DFT results

| Crystal | Symmetry | Case | experiment | Functional | Remark | Result |
|---|---|---|---|---|---|---|
| BaIn2Ga2 | I4/mmm | - | - | r2SCAN meta-GGA | - | lowest optical phonon at the zone centre (negative if imaginary) 49.25 cm⁻¹ |
| LiNbO3-type ZnTiO3 | R3c | - | a = 5.095, c = 13.718 Å (powder X-ray diffraction); ZnTiO3 (R-3): density = 5.12 g/cm³ (298 K) | r2SCAN meta-GGA | - | density 5.221 g/cm³; mean distance to the nearest neighbour 1.889 Å; lattice constant a 5.083 Å; lattice constant c 13.75 Å; shortest distance from Zn to another atom 2.011 Å |
| hexagonal BrCl2K | P63/mmc, No. 194 | - | - | PET-MAD-S 1.6 (machine-learned potential) | - | volume 40.1 Å³ per atom |
| trigonal HgS2TeZn2 | P3m1, No. 156 | - | - | GW (G₀W₀@HSE06) | - | calculated band gap 1.00 eV |
| LaH2Br | R-3m | - | - | r2SCAN+D3(BJ) | - | volume 18.6 Å³ per atom |
| monoclinic F4La3Te4Y | P2/m, No. 10 | - | - | r2SCAN meta-GGA | - | volume 27.5 Å³ per atom |
| TaRhRu | P63/mmc | - | - | DFT (PBEsol) | - | formation energy -0.33 eV per atom |
| orthorhombic GaInN4Sc2 | Cmmm, No. 65 | - | - | r2SCAN+SOC | doubtful: it includes the strain energy of another functional's geometry | formation energy -1.05 eV per atom |
| monoclinic AcAgKScSe4 | P2/m, No. 10 | - | - | HSE06 hybrid DFT | - | calculated band gap 2.21 eV |
| cubic AgLiO | F-43m, No. 216 | - | - | r2SCAN meta-GGA | - | energy of mixing from Li2O and Ag2O in the Fm-3m structure 219.4 meV/atom |
| rhombohedral CuF6Na | R-3m, No. 166 | at a pressure of 1.5 GPa | - | r2SCAN meta-GGA | - | volume 11.4 Å³ per atom |
| BeHgMg2Se4 | R3m | - | - | r2SCAN meta-GGA | - | hole mass (harmonic mean over directions) 0.377 m_e |
| rhombohedral GaIrMgSr | R3m, No. 160 | - | - | MACE-MPA-0 (machine-learned potential) | - | bulk modulus 43 GPa |
| NaSr2AsO | P4/mmm | - | - | SevenNet-l3i5+D3(BJ) (machine-learned potential) | - | shear modulus (Hill average) 32.55 GPa; Young's modulus (Hill average) 80.01 GPa; elastic constant C11 96.61 GPa; elastic constant C12 28.54 GPa; elastic constant C13 23.06 GPa; elastic constant C33 100.8 GPa |
| monoclinic HIRb2Se | P21/m, No. 11 | - | - | HISS | - | calculated smallest direct gap 4.416 eV |
| hexagonal molybdenum dinitride (MoN2) | P63/mmc, No. 194 | +2.4% uniaxial strain parallel to [11-20] | - | r2SCAN meta-GGA | without LO-TO splitting | highest zone-center phonon frequency 1121 cm⁻¹ |